First-principles data

Formula  Space group  Case  Theory  Volume per atom [Å³/atom]  measured
NiAl  C2/m  +2% biaxial strain in the (010) plane  EAM (force field)  12.6  unstrained NiAl (Pm-3m): volume = 11.96 Å³/atom (diffraction)